DFT results

Cu2TeBr2 (space group Pmmm); rev-vdW-DF2; density of states within about 0.2 eV of the Fermi level 0.757 states/eV per atom
VMo3S7Se (space group P3m1), -1.5% (0001) biaxial strain; rev-vdW-DF2; density of states within about 0.4 eV of the Fermi level 0.204 states/eV per atom; spin polarisation near the Fermi level -9.89 %; largest spin moment on one atom 0.608 μB; energy relative to the unstrained cell 6.771 meV/atom; mean in-plane stress, positive in tension -3.989 GPa
Ni6BSi2 (space group P-62m), -0.5% (0001) biaxial strain; DFT (PBE); volume 10.3 Å³ per atom [measured: unstrained Ni6BSi2 (P-62m): volume 10.38 Å³/atom (diffraction)]
Bi2ZrSnBr2, ultrathin sheet; DFT (PBE); mean distance to the nearest neighbour 2.918 Å; height between the outermost atoms 4.021 Å; lattice constant a 3.499 Å; lattice constant b 7.840 Å; mean distance from the Sn site to its 8 nearest neighbours 3.213 Å
InAlSb2 (space group P3m1); HSE06@PBE; calculated band gap 0.99 eV
zinc-blende Si0.5Ge0.5 (space group F-43m); DFT-LDA; volume 20.6 Å³ per atom
Ag2SrAs2 (space group P4/nmm); DFT (PBEsol); energy of formation -0.46 eV per atom
SnTiCa2O6 (space group Pmm2); DFT (PBEsol); lowest optical phonon at the zone centre (negative if imaginary) 30.24 cm⁻¹
Sr2CaZr2O7 (space group I4mm); vdW-DF-cx; calculated smallest direct gap 3.326 eV
ordered NiGe0.5Si0.5 (space group P21/m), ε_[010] = -2%, uniaxial; SevenNet-0 (machine-learned potential); volume 12.9 Å³ per atom
AgCuS2 (space group P21/c), +1.5% biaxial strain in the (001) plane, other dimensions held; DFT (PBE); mean distance to the nearest neighbour 2.327 Å; shortest distance from S to its first shell of neighbours 2.281 Å; longest distance from S to its first shell of neighbours 2.571 Å
HfSe2 (space group P21/c); HSE06 hybrid DFT; calculated band gap 1.20 eV [measured: HfSe2 (CdI2 type, P-3m1): band gap 1.13 eV (indirect, optical absorption)]
CoNi3Si8 (space group P4/mmm), +3.38% shear strain between [110] and [001]; GFN1-xTB (tight binding) (remark: doubtful: it relaxed to a cell whose proportions differ from the given one's by over 8%); energy relative to the unstrained cell 0.853 meV/atom; shear stress 0.495 GPa
NiCoVSi6 (space group I4mm), +1% (001) biaxial strain; DFT (PBE); strain normal to the (001) plane -1.005 %
vacancy-ordered double perovskite SnCs2Cl6 (space group Fm-3m); r2SCAN meta-GGA; lattice constant a 10.48 Å; density 3.446 g/cm³; mean distance to the nearest neighbour 2.733 Å; shortest distance from Cs to its first shell of neighbours 3.709 Å; longest distance from Cs to its first shell of neighbours 3.709 Å [measured: a = 10.382 Å]
Ti2CaPbO6 (space group I-42m); HSE06 hybrid DFT; calculated smallest direct gap 3.151 eV
TaZr5C4 (space group P3m1), at 4.5 GPa; PW91; volume 15.0 Å³ per atom
Ge2SiC3 (space group P3m1); PBEsol0; calculated band gap 2.16 eV
Y2LuLaO6 (space group Pm); PET-OMat-S (machine-learned potential); volume 14.2 Å³ per atom
Pb2SSe, sheet, +1% biaxial strain in its plane; revPBE; energy relative to the unstrained cell 1.856 meV/atom; mean in-plane stress, positive in tension 0.625 N/m
LaIr3Si2 (space group P6/mmm); DFT (PBEsol); density of states within about 0.2 eV of the Fermi level 0.249 states/eV per atom
Ni3PtSi4 (space group Pm); PW91; density of states within about 0.2 eV of the Fermi level 0.301 states/eV per atom
cubic perovskite SnPbO3; DFT-LDA; energy of formation -1.66 eV per atom
Pd3Fe (space group Pm-3m), using the FeNi3 cell parameters; DFT (PBEsol); density of states at the Fermi level 1.094 states/eV per atom; mean Fermi velocity 2.819 10⁵ m/s; spin polarisation near the Fermi level -58.85 %; largest spin moment on one atom 2.760 μB [measured: unstrained Pd3Fe (Cu3Au type, Pm-3m): ordered moment 2.73 μB (for Fe, 300 K, neutron diffraction and magnetization)]
FeMnCO4 (space group Pnma); PBE+U; net moment 0.00 μB per atom
TaSrSbO6 (space group F-43m); SevenNet-0+D3(BJ) (machine-learned potential); bulk modulus 188 GPa
Zn7S2Se5 (space group R3m), under uniaxial strain of +2.25% in the [0001] direction, other dimensions fixed; SevenNet-l3i5 (machine-learned potential); energy relative to the unstrained cell 3.781 meV/atom; uniaxial stress, positive in tension 2.356 GPa
sulvanite-type TaCu3Se4, ε_[111] = -0.5%, uniaxial; DFT (PBE); lattice constant a 5.714 Å; density 6.119 g/cm³; mean distance to the nearest neighbour 2.463 Å; shortest distance from Ta to its first shell of neighbours 2.461 Å; longest distance from Ta to its first shell of neighbours 2.461 Å [measured: unstrained TaCu3Se4 (P-43m): a = 5.654 Å (powder)]
ZnK4P2 (space group C2221), under biaxial strain of +4.5% in the (001) plane, other dimensions fixed; TPSS (remark: doubtful); hole mass (harmonic mean over directions) 1.478 m_e
cubic SrF2 (space group Fm-3m); DFT (PBE); calculated band gap 6.84 eV
SnO, ultrathin sheet, uniaxial ε = +1.2% along the shortest lattice translation; DFT (PBE); energy relative to the unstrained cell -0.028 meV/atom; uniaxial stress, positive in tension -0.022 N/m
body-centered cubic Au; optB88-vdW; density of states within about 0.2 eV of the Fermi level 0.292 states/eV per atom; mean Fermi velocity 13.79 10⁵ m/s; elastic constant C11 133.6 GPa; elastic constant C12 142.3 GPa; elastic constant C44 51.83 GPa